* cubic intermetallic RhPt3 (Pm-3m), biaxially strained by +2.4% in the (001) plane: PBEsol average volume per atom 15 Å³ per atom
* rhombohedral intermetallic W2MoRh (R-3m): PBEsol average volume per atom 15 Å³ per atom
* monoclinic Ga5AlN2Sb4 (C2): PBEsol average volume per atom 21 Å³ per atom
* orthorhombic cesium uranium oxide (Cs2UO4) (Cmmm), ε_[100] = +1%, uniaxial: r²SCAN average volume per atom 27 Å³ per atom
* ScMnIr4 (F-43m): PBEsol (remark: not the ground state) average volume per atom 16 Å³ per atom
* Cs2CuAuCl2Br4 (I4/mmm): MACE-MPA-0 (machine-learned potential) average volume per atom 35 Å³ per atom
* hexagonal KSrGeO3F (P-6m2): LAK average volume per atom 19 Å³ per atom
* cubic cobalt silicide (Co3Si) (Pm-3m): MACE-MPA-0 (machine-learned potential) average volume per atom 10 Å³ per atom
* cubic Cu3AsS4 (P-43m), biaxially strained by -0.8% in the (001) plane: r²SCAN average volume per atom 18 Å³ per atom; vs lab value: unstrained Cu3AsS4 (Pmn21): volume 18.37 Å³/atom (diffraction)
* monoclinic C2H6N4Se2 (P21/c), pressurized to 3 GPa: BEEF-vdW average volume per atom 11 Å³ per atom
* Ni2SSe2 (R-3m), at 3 GPa: r2SCAN+rVV10 average volume per atom 15 Å³ per atom
* hexagonal intermetallic Mg4IrPtAl2 (P-6m2), biaxially strained by +2% in the (0001) plane: HSE06 average volume per atom 18 Å³ per atom